First-principles data

Q: What does GGA-PBE give for a (111) slab of beta-cobalt metal (slab thickness = 12.0 Å)?
A: The net spin moment is 1.64 μB per atom.

Q: What does PET-MAD-S 1.6 (machine-learned potential) give for orthorhombic Ga2AlP2As [Imm2, #44]?
A: The cell volume per atom is 21.1 Å^3/atom.

Task: estimate the HSE result for the (11-20) surface of B2NP [P3m1] (4.3 Å film).
Answer: electron affinity (EA) 4.88 eV

Q: What does PBE+D3 give for an ultrathin sheet of monoclinic BiSb3Te6 [Pm, #6] (1L)?
A: The calculated minimum direct band gap is 0.978 eV.
In experiments on bulk BiSb3Te6 (alloy, R-3m), the band gap is 0.17 eV (FTIR absorption edge).

Task: estimate the GGA-PBE result for a neutral Cu interstitial in Zn2HfSnO6 [R3] (40-atom cell, from the pure elements).
Answer: formation energy 3.85 eV

Q: What does rev-vdW-DF2 give for an ultrathin sheet of triclinic lead(II) oxalate [P-1, #2] (1L)?
A: The electron affinity (EA) is 3.07 eV.

Q: What does LDA give for a (110) slab of cubic PbGe [F-43m, #216] (slab thickness = 6.8 Å)?
A: The work function φ is 4.74 eV.

Task: estimate the AM05 result for Se substituting for Cl in K2PdCl6 [Fm-3m] (1 in 24) (remark: doubtful).
Answer: total spin magnetic moment of the cell 1 μB and largest atomic spin magnetic moment 0.868 μB

Task: estimate the PBE+D3(BJ) result for the point defect V_{Te}^{0} (site 2 of 6) in monoclinic Bi3SbTe6 [Cm, #8] (30-atom host supercell, chemical potentials taken from the elemental phases).
Answer: formation energy 1.95 eV

Task: estimate the GGA-PBEsol result for rhombohedral AlBi2TiO6 [R-3, #148] (remark: doubtful: the cell is unstable against strain in DFT).
Answer: C11 183.3 GPa, C12 246.2 GPa, C13 104.4 GPa, C33 250.6 GPa and C44 74.49 GPa

Q: What does r2SCAN+SOC give for a neutral Hf interstitial in HfZrTi2Si8 [Cm] (24-atom cell) (remark: doubtful: a label or description may not fit the structure that was computed)?
A: The DOS near EF (about ±0.4 eV) is 0.412 states/eV per atom.

Q: What does GGA-PBE give for the point defect Pd_{Ag} (12-fold site) in monoclinic Sn2InAu2Ag3 [Pm, #6] (16.7% Pd doping) (remark: doubtful)?
A: The DOS near EF (about ±0.4 eV) is 0.309 states/eV per atom.